{"formula": "Ag4As4Se7S", "sg": "R3m", "xc": "DFT-PBEsol", "calculated band gap [eV]": 0.0}
{"formula": "zinc blende ZnS", "xc": "PET-OMat-S (machine-learned potential)", "maximum phonon frequency at Γ (simulation cell) [cm⁻¹]": 311.5}
{"formula": "MoSeTe", "case": "nanosheet, +1% biaxial strain in its plane", "xc": "DFT-PBE", "lowest ω_opt(Γ) (< 0 if imaginary) [cm⁻¹]": 132.9}
{"formula": "scandium monoantimonide", "sg": "P63/mmc", "xc": "DFT (r2SCAN)", "remark": "doubtful: it includes the strain energy of another functional's geometry", "E_form [eV per atom]": -0.9, "experiment": "ScSb (Fm-3m): formation enthalpy -224 kJ/mol (298 K, direct synthesis calorimetry)"}